First-principles data

## BiGaSe (#11)
r2SCAN+D3(BJ) results
remark: without LO-TO splitting
highest zone-center phonon: 256 cm⁻¹

## Ba3Sc2S6 (I4/mmm)
PBEsol results
remark: without LO-TO splitting
highest zone-center phonon: 409 cm⁻¹

## α-nitrogen (N)
vdW-DF3-opt1 results
remark: without LO-TO splitting
highest zone-center phonon: 2373 cm⁻¹
expt.: highest zone-centre phonon 2328 cm⁻¹ (Raman)

## SnPb2CGe2 (I-4m2), +3.6% shear strain between [001] and [110]
r²SCAN results
remark: without LO-TO splitting
highest zone-center phonon: 415 cm⁻¹

## In2Al2N3Sb (C2)
PBEsol results
remark: without LO-TO splitting
highest zone-center phonon: 657 cm⁻¹

## ordered CdSe0.2Te0.8 (#160), using the Hg5SeTe4 cell parameters
PET-OMat-S (machine-learned potential) results
remark: without LO-TO splitting
highest zone-center phonon: 168 cm⁻¹

## AgAu2Zn (#65)
PET-OMAD-S (machine-learned potential) results
remark: without LO-TO splitting
highest zone-center phonon: 188 cm⁻¹

## AsGa2In2Sb3 (#115), using the In2Al2AsSb3 cell parameters
HSE06 results
remark: without LO-TO splitting
highest zone-center phonon: 221 cm⁻¹